DFT results

ScAgZrS4 [Imma], neutral S vacancy (next to 1 Ag, 1 Sc and 2 Zr), 28-atom cell | optB88-vdW | computed largest energy gap near the Fermi level 0.767 eV | computed energy gap between occupied and unoccupied states 0.767 eV
Cr2 O4 Ti1 [C2/c] | DFT-r2SCAN | computed largest energy gap near the Fermi level 1.085 eV | computed energy gap between occupied and unoccupied states 1.085 eV
Al4 Ga1 In3 P8 [P3m1], boron incorporated on the aluminum sublattice (B_Al) (site 2 of 4), substituted fraction x = 1/12 | DFT-HSE06 | computed largest energy gap near the Fermi level 1.503 eV | computed energy gap between occupied and unoccupied states 1.503 eV
Ag2 Ba1 Se2 Si1 Te2 [C2] | DFT-HSE06 | computed largest energy gap near the Fermi level 1.080 eV | computed energy gap between occupied and unoccupied states 1.080 eV
In3 N8 Sc4 Y1 [Pm], neutral yttrium-on-indium antisite defect (Y_In) (site 2 of 3), 32-atom simulation cell | vdW-DF3-opt2 | computed largest energy gap near the Fermi level 1.118 eV | computed energy gap between occupied and unoccupied states 1.118 eV
Mo1 N4 Zn3 [Pmn21], oxygen incorporated on the nitrogen sublattice (O_N) (site 2 of 3), substituted fraction x = 1/16 | SCAN0 | computed largest energy gap near the Fermi level 2.067 eV | net spin magnetization integrated over the cell 1 Bohr magnetons | maximum spin magnetic moment on a single atom 0.779 Bohr magnetons
Nb1 O5 Ta1 [C2], neutral missing niobium atom (v_Nb), 28-atom simulation cell | DFT-HSE06 | computed largest energy gap near the Fermi level 3.442 eV | computed energy gap between occupied and unoccupied states 3.442 eV | net spin magnetization integrated over the cell 1 Bohr magnetons | maximum spin magnetic moment on a single atom 0.459 Bohr magnetons
alpha-cristobalite GeO2 [P41212], Sc substituting for Ge, 1 in 8 | DD-r²SCANH (remark: doubtful) | computed largest energy gap near the Fermi level 4.105 eV [observed: undoped GeO2 (rutile, P42/mnm): band gap 4.6 eV]
Rb2MnBr4 [I4/mmm], Ba substituting for Rb, 1 in 8 | AM05 | computed largest energy gap near the Fermi level 2.204 eV | computed energy gap between occupied and unoccupied states 0.000 eV
In8Te3Se3S2 [Pm] | DD-r²SCANH | computed largest energy gap near the Fermi level 1.431 eV | computed energy gap between occupied and unoccupied states 1.431 eV
O7 Sn2 Sr3 [Cmcm], gold incorporated on the tin sublattice (Au_Sn), substituted fraction x = 1/4 | DD-PBE0 (remark: doubtful: the cell's symmetry or starting geometry may have kept it from a lower structure) | computed largest energy gap near the Fermi level 1.272 eV | computed energy gap between occupied and unoccupied states 0.000 eV
Pt3 Si3 Ti2 Zr1 [P3m1], gallium incorporated on the silicon sublattice (Ga_Si) (site 1 of 3), substituted fraction x = 1/12 | DFT-HSE06 | computed largest energy gap near the Fermi level 1.619 eV | computed energy gap between occupied and unoccupied states 0.000 eV
Al6 As3 P2 Sb1 [P3m1], tellurium incorporated on the arsenic sublattice (Te_As) (site 3 of 3), substituted fraction x = 1/12 | DFT (LDA) (remark: doubtful) | computed largest energy gap near the Fermi level 0.222 eV
Pb3 Sr1 Te4 [Cmmm] | DFT-HSE06 | computed largest energy gap near the Fermi level 1.444 eV | computed energy gap between occupied and unoccupied states 1.444 eV
Pb4 S3 Te1 [Cmmm] | r²SCAN0 | computed largest energy gap near the Fermi level 1.341 eV | computed energy gap between occupied and unoccupied states 1.341 eV
InAl7As8 [Pmm2], neutral As vacancy (site 2 of 6), 32-atom cell | DFT-r2SCAN (remark: doubtful) | computed largest energy gap near the Fermi level 0.563 eV
Ge2 Si4 Sn1 [Cm] | DFT-HSE06 | computed largest energy gap near the Fermi level 0.664 eV | computed energy gap between occupied and unoccupied states 0.664 eV
I10 Ni1 Y6 [P-1] | DFT-r2SCAN | computed largest energy gap near the Fermi level 0.689 eV | computed energy gap between occupied and unoccupied states 0.689 eV
Pb7 S3 Se4 [C2/m] | DFT-HSE06 (remark: doubtful: the k-mesh, or the interpolation on it, may be too coarse) | computed largest energy gap near the Fermi level 0.794 eV
wurtzite-stannite MgCu2SiS4, titanium incorporated on the copper sublattice (Ti_Cu), substituted fraction x = 1/8 | r²SCAN+rVV10 | computed largest energy gap near the Fermi level 1.118 eV | computed energy gap between occupied and unoccupied states 0.258 eV [observed: undoped MgCu2SiS4 (Pmn21): optical gap 3.2 eV (at an unstated temperature, by diffuse reflectance)]
Fe1 La2 Li1 O6 [R-3], sulfur incorporated on the oxygen sublattice (S_O), x_S = 8.33% | DFT-HSE06 (remark: not the ground state) | computed largest energy gap near the Fermi level 1.500 eV | computed energy gap between occupied and unoccupied states 1.500 eV | net spin magnetization integrated over the cell 6 Bohr magnetons | maximum spin magnetic moment on a single atom 2.844 Bohr magnetons
Cr1 F6 In1 Sc1 [C2] | DFT (LDA) | computed largest energy gap near the Fermi level 0.997 eV | computed energy gap between occupied and unoccupied states 0.997 eV
Cd3 Mg3 S1 Se5 [Cm], gallium incorporated on the cadmium sublattice (Ga_Cd) (site 2 of 3), substituted fraction x = 1/9 | rev-vdW-DF2 | computed largest energy gap near the Fermi level 1.297 eV | computed energy gap between occupied and unoccupied states 0.000 eV
double perovskite LiLa2RuO6, neutral interstitial oxygen (O_i), 40-atom simulation cell | DFT-HSE06 (remark: not the ground state) | computed largest energy gap near the Fermi level 2.318 eV | computed energy gap between occupied and unoccupied states 2.318 eV | net spin magnetization integrated over the cell 12 Bohr magnetons | maximum spin magnetic moment on a single atom 1.807 Bohr magnetons
stannite-type Cu2CdSiTe4, zinc incorporated on the cadmium sublattice (Zn_Cd), substituted fraction x = 1/4 | GW (G0W0@r²SCAN) | computed largest energy gap near the Fermi level 0.806 eV | computed energy gap between occupied and unoccupied states 0.806 eV
Ba2Zn2PAsO [Cm], Hg substituting for Zn (site 2 of 2), 1 in 8 | DFT-HSE06 | computed largest energy gap near the Fermi level 1.459 eV | computed energy gap between occupied and unoccupied states 1.459 eV
strontium tetrafluoroberyllate (SrBeF4) [P21/c] | LC-ωPBE | computed largest energy gap near the Fermi level 15.60 eV | computed energy gap between occupied and unoccupied states 15.60 eV
Cu2ZnSiO4 [C2/m] | DFT-HSE06 | computed largest energy gap near the Fermi level 2.668 eV | computed energy gap between occupied and unoccupied states 2.668 eV
MgCd4ZnTe6 [P3m1], Tl substituting for Cd (site 3 of 4), 1 in 12 | DFT-HSE06 (remark: doubtful) | computed largest energy gap near the Fermi level 0.682 eV | net spin magnetization integrated over the cell 1 Bohr magnetons
digallium triselenide (Ga2Se3) [C2/m] | DD-r²SCANH | computed largest energy gap near the Fermi level 2.366 eV | computed energy gap between occupied and unoccupied states 2.366 eV [observed: Ga2Se3 (β, Cc): band gap 2.04 eV (77 K, indirect, electroabsorption)]
Mg1 O6 Pd3 [Cmmm], gold incorporated on the palladium sublattice (Au_Pd) (6-fold site), substituted fraction x = 1/12 | DFT-HSE06 (remark: doubtful) | computed largest energy gap near the Fermi level 0.952 eV
Ge1 Pt2 Si1 Ti2 [R3m] | DFT-HSE06 | computed largest energy gap near the Fermi level 1.653 eV | computed energy gap between occupied and unoccupied states 1.653 eV